{"formula": "half-Heusler TiNiSn", "xc": "BEEF-vdW", "ΔEf [eV/atom]": -0.47}
{"formula": "MnP-type PtGe", "sg": "Pnma", "xc": "HSE06, corrected for spin-orbit coupling", "ΔEf [eV/atom]": -0.55, "measured": "formation enthalpy -90.79 kJ/mol (direct synthesis calorimetry)"}
{"formula": "A15 V3Sn", "xc": "r2SCAN+D4", "ΔEf [eV/atom]": -0.16, "measured": "formation enthalpy -66.9 kJ/mol (cubic, 298 K)"}
{"formula": "rock salt NbC", "xc": "PET-OMATPES (a learned potential that was trained on r2SCAN), at its own relaxed structure and not DFT's", "ΔEf [eV/atom]": -0.55, "measured": "formation enthalpy -140 kJ/mol (fcc metal sublattice, 298 K)"}
{"formula": "omeiite (OsAs2)", "sg": "Pnnm", "xc": "RPBE", "ΔEf [eV/atom]": -0.13}
{"formula": "CuCd(SeO3)2", "sg": "P21/c", "xc": "revPBE", "remark": "it relaxed far from the starting structure", "ΔEf [eV/atom]": -0.72}
{"formula": "ErPt3", "sg": "Pm-3m", "xc": "DFT (PBEsol)", "ΔEf [eV/atom]": -1.06, "measured": "formation enthalpy -370 kJ/mol (give or take 0.019, by direct synthesis calorimetry)"}
{"formula": "akimotoite (MgSiO3)", "sg": "R-3", "xc": "vdW-DF3-opt2", "ΔEf [eV/atom]": -2.91, "measured": "formation enthalpy -1490 kJ/mol, or -3.0875 eV/atom (ilmenite, 298 K)"}
{"formula": "witherite (BaCO3)", "xc": "HSE06+D3", "ΔEf [eV/atom]": -2.44, "measured": "formation enthalpy -1216.3 kJ/mol (witherite, 298 K)"}
{"formula": "KOs2O6", "sg": "Fd-3m", "xc": "r2SCAN+rVV10", "ΔEf [eV/atom]": -1.33}
{"formula": "Ba3Ho2P4S16", "sg": "Pbcn", "xc": "HSE06+D3", "ΔEf [eV/atom]": -1.40}
{"formula": "Li2In2GeSe6", "sg": "Cc", "xc": "HSE06 hybrid DFT", "ΔEf [eV/atom]": -0.81}
{"formula": "layered perovskite Sr2RuO4", "xc": "DFT-LDA", "ΔEf [eV/atom]": -2.48}
{"formula": "Pd2Si", "sg": "P-62m", "xc": "rev-vdW-DF2", "ΔEf [eV/atom]": -0.68, "measured": "formation enthalpy -240 kJ/mol (298 K)"}
{"formula": "Ba2V2Te2O11", "sg": "P21/m", "xc": "vdW-DF2", "ΔEf [eV/atom]": -2.45}
{"formula": "CdSiO3", "sg": "P21/c", "xc": "r2SCAN meta-GGA", "ΔEf [eV/atom]": -2.38, "measured": "formation enthalpy -1189 kJ/mol, or -2.465 eV/atom (monoclinic, 298 K)"}
{"formula": "Cu12Sb4S13 tetrahedrite", "xc": "r2SCAN meta-GGA", "ΔEf [eV/atom]": -0.31, "measured": "formation enthalpy -929.8 kJ/mol (powder, 298 K, EMF with a Cu+ solid electrolyte)"}
{"formula": "cadmium thiogallate (CdGa2S4)", "xc": "BEEF-vdW", "ΔEf [eV/atom]": -0.71}
{"formula": "(NH4)6Sb4(SO4)3F12", "sg": "P3", "xc": "HSEsol", "ΔEf [eV/atom]": -1.34}
{"formula": "D022 TiAl3", "sg": "I4/mmm", "xc": "rVV10", "ΔEf [eV/atom]": -0.40, "measured": "formation enthalpy -145.2 kJ/mol (from fcc Al and alpha-Ti)"}
{"formula": "hexagonal FeGe", "xc": "revPBE", "ΔEf [eV/atom]": -0.10}
{"formula": "FeB-type ThSi", "xc": "BEEF-vdW", "ΔEf [eV/atom]": -0.69, "measured": "formation enthalpy -128 kJ/mol (orthorhombic, 298 K)"}
{"formula": "CsCl-type TmAu", "sg": "Pm-3m", "xc": "RPBE", "ΔEf [eV/atom]": -0.89}
{"formula": "Mn5Si3-type Zr5Si3", "xc": "B3LYP", "ΔEf [eV/atom]": -0.76, "measured": "formation enthalpy -613 kJ/mol"}
{"formula": "LiN3", "sg": "C2/m", "xc": "optB86b-vdW", "ΔEf [eV/atom]": -0.24, "measured": "formation enthalpy 0.02797 eV/atom (thermochemical measurement)"}
{"formula": "Nowotny–Juza LiZnP", "xc": "revPBE+D3", "ΔEf [eV/atom]": -0.60}
{"formula": "kagome-staircase Ni3V2O8", "xc": "HSE06+D3", "remark": "D3 may have made this false", "ΔEf [eV/atom]": -1.99}
{"formula": "chalcopyrite CuAlSe2", "sg": "I-42d", "xc": "revTPSS", "ΔEf [eV/atom]": -0.56}
{"formula": "tetragonal Pb3O4", "xc": "rev-vdW-DF2", "ΔEf [eV/atom]": -1.11, "measured": "formation enthalpy -176 kcal/mol (298 K)"}
{"formula": "c-Zr3N4", "xc": "OFR2", "ΔEf [eV/atom]": -1.75}
{"formula": "shandite-type Co3Sn2S2", "xc": "HSEsol", "ΔEf [eV/atom]": -0.34}
{"formula": "Fe3Al2Si3O12", "sg": "Ia-3d", "xc": "HSEsol", "ΔEf [eV/atom]": -2.64, "measured": "formation enthalpy -5265.5 kJ/mol (almandine, 298.15 K)"}